Computed values

monoclinic HfZrSn$_{2}$S$_{8}$ (space group C2/m, No. 12); r²SCAN; formation energy per atom: -1.09 eV atom⁻¹
rhombohedral ScIn$_{3}$O$_{6}$ (space group R3, No. 146); MACE-MPA-0+D3(BJ) (machine-learned potential); formation energy per atom: -2.27 eV atom⁻¹
trigonal MgZnO$_{2}$ (space group P3m1, No. 156), +3% biaxial strain in the (0001) plane, other dimensions held; LDA (remark: without LO-TO splitting); top zone-centre optical mode: 504 cm^-1
MnZn3 (space group P4/mmm); SevenNet-0 (machine-learned potential) (remark: doubtful); volume per atom: 13.8 A^3/atom [experiment: MnZn3 (Pm-3m): volume 14.38 Å³/atom (diffraction)]
monoclinic Zr$_{2}$TaNbSi$_{4}$ (space group P2/m, No. 10); LDA; near-Fermi-level density of states (DOS, window half-width ≈ 0.2 eV): 0.601 states/eV per atom
orthorhombic Zr$_{3}$Ge$_{3}$N$_{8}$ (space group Imm2, No. 44); MACE-MPA-0 (machine-learned potential); volume per atom: 12.4 A^3/atom
trigonal Hf$_{2}$S$_{3}$Se (space group P3m1, No. 156), -3% biaxial strain in the (0001) plane; HSE (remark: doubtful: the step to a band edge, which was taken from another method's bands, may not hold here); calculated lowest direct bandgap: 1.927 eV
SrMn2ZrO6 (space group P4/mmm), at 12 GPa; AM05; calculated energy band gap: 0.00 eV
tetragonal CdHgI$_{4}$ (space group P$\bar{4}$m2, No. 115); vdW-DF; formation energy per atom: -0.79 eV atom⁻¹
tetragonal PtAl$_{5}$ (space group P4/mmm, No. 123); MACE-MPA-0 (machine-learned potential); volume per atom: 16.0 A^3/atom
rhombohedral In$_{3}$GaAl$_{4}$O$_{12}$ (space group R3, No. 146), at 10 GPa; HSE; calculated lowest direct bandgap: 4.734 eV
CuP2VSe6 (space group C2); LDA; spin polarization around the Fermi energy: 96.27 %; largest local spin magnetic moment μ$_{spin}$: 1.795 μ_B
HfSnO4 (space group Cmmm); PET-OMat-S (machine-learned potential) (remark: without LO-TO splitting); top zone-centre optical mode: 737 cm^-1
monoclinic Ba$_{4}$SbNbS$_{8}$ (space group C2/m, No. 12); GGA-PBE; bulk modulus: 49 GPa
tetragonal ZrTiO$_{4}$ (space group P4/mmm, No. 123); GW (G0W0@PBE); calculated energy band gap: 2.68 eV [experiment: ZrTiO4 (alloy, Pbcn): band gap 3.65 eV (diffuse reflectance at room temperature)]
orthorhombic MnGeO$_{4}$ (space group Cmmm, No. 65), +2% biaxial strain in the (001) plane, other dimensions held; GGA-PBE; largest local spin magnetic moment μ$_{spin}$: 2.620 μ_B; E$_{strain}$: 9.353 meV per atom; mean in-plane normal stress in the tension-positive convention: 7.862 GPa
tetragonal Cs$_{2}$LaTa$_{2}$O$_{8}$ (space group P4/mmm, No. 123), -0.8% uniaxial strain along [100]; GGA-PBE; E$_{strain}$: 0.681 meV per atom; tension-positive uniaxial stress: -1.394 GPa
LiAsCr4O8 (space group Imm2); PW91; volume per atom: 10.9 A^3/atom
h-ScN; GGA-PBE (remark: doubtful); low-frequency dielectric constant: 34.9 [experiment: ScN (Fm-3m): static permittivity 29.5 (film, spectroscopic ellipsometry)]
hexagonal TiNbAlC (space group P$\bar{6}$m2, No. 187); LAK; near-Fermi-level density of states (DOS, window half-width ≈ 0.2 eV): 0.315 states/eV per atom
Ba3MgP2O (space group P4/mmm); r²SCAN (remark: doubtful: it includes the strain energy of another functional's geometry); formation energy per atom: -1.43 eV atom⁻¹
TiPt$_{2}$S$_{2}$Se$_{4}$, freestanding sheet; GGA-PBEsol; calculated lowest direct bandgap: 0.689 eV
hexagonal Ga$_{2}$AlN$_{3}$ (space group P6$_{3}$mc, No. 186), -2% biaxial strain in the (10-10) plane; HSE06@PBE; calculated energy band gap: 4.01 eV [experiment: Ga2AlN3 (alloy, P63mc): band gap 4.09 eV (film, photoluminescence peak)]
Pb4SSeTe2 (space group C2/m), +1.5% uniaxial deformation along [100], cell otherwise fixed; LDA (remark: doubtful: the gap is so narrow that the bands may be inverted); hole eff. mass (directional harmonic avg.): 0.096 mₑ
LaLuAl2O6 (space group Imm2); GGA-PBEsol; formation energy per atom: -3.33 eV atom⁻¹
Cd3Zn3Se2Te4 (space group P3m1); SevenNet-0 (machine-learned potential); volume per atom: 30.7 A^3/atom
cubic Ta$_{6}$AgAl (space group Pm$\bar{3}$, No. 200), -0.75% biaxial strain in the (001) plane; GGA-PBEsol; near-Fermi-level density of states (DOS, window half-width ≈ 0.2 eV): 1.345 states/eV per atom
ZrSnSe$_{4}$, freestanding sheet, on the lattice of VSnSe4; GGA-PBE; near-Fermi-level density of states (DOS, window half-width ≈ 0.2 eV): 0.172 states/eV per atom
In$_{4}$Ga$_{2}$Se$_{5}$S, freestanding sheet, -0.75% biaxial strain in its plane; GGA-PBEsol; electron effective mass: 0.19 mₑ
GaS, freestanding sheet; PBEsol+D3; calculated lowest direct bandgap: 2.671 eV
ReMoS$_{2}$Se$_{2}$, freestanding sheet, +1.5% biaxial strain in its plane; LDA; near-Fermi-level density of states (DOS, window half-width ≈ 0.2 eV): 0.577 states/eV per atom
tetragonal GaAlSb$_{2}$ (space group P$\bar{4}$m2, No. 115); GGA-PBE; cell length a: 4.405 Å; lattice parameter c: 6.215 Å; density: 4.685 g/cm^3; mean nearest-neighbour distance: 2.695 Å